DFT results

Compound; Space group; Case; Theory; Remark; Result; measured
AlCuTeSe; Cc; -; DD-r2SCANH with spin-orbit coupling; -; difference between the lowest direct and fundamental band gaps (E_dir − Eg) in DD-r2SCANH 0.00 eV; -
Al₇La₂; P3̄m1; -; r2SCAN; -; K0 73 GPa; -
pilsenite (Bi4Te3); R-3m; -; LDA; -; volume per atom 32.9 A^3/atom; volume = 34.22 Å³/atom (diffraction)
SmPrS₃; R3̄; -; HSE06; 4f levels left out; theoretical VBM–CBM gap 3.36 eV; -
ordered Mg₀.₅Cd₀.₅Se; Pna2₁; -; DD-r2SCANH with spin-orbit coupling; -; theoretical VBM–CBM gap 3.14 eV; -
ScReAl; Imma; (031) surface; r2SCAN; -; surface energy per unit area 2.03 J/m²; -
stannite CdCu₂SiTe₄; -; -; r2SCAN+rVV10; -; "aa component of the lattice thermal conductivity tensor at 300 K (BTE with r2SCAN force constants) 5.44 W/m-K; phonon thermal conductivity along b at 300 K from r²SCAN Boltzmann transport calculations 5.44 W/m-K; κL along c at 300 K (r2SCAN-BTE) 4.27 W/m-K; phonon mean free path at which the normalized cumulative κL reaches 0.5 (BTE with r2SCAN, T = 300 K) 124.1 nm; mean κ_lat at 300 K with no phonon–isotope scattering (r2SCAN phonon BTE) 5.13 W/m-K; relative weight of four-phonon processes in the scattering of heat-conducting phonons at 300 K (r2SCAN Boltzmann transport) 17.5 %"; -
HfSiO4; I41/amd; -; HSE06; -; theoretical VBM–CBM gap 7.24 eV; HfSiO4 (amorphous): band gap = 6.0 eV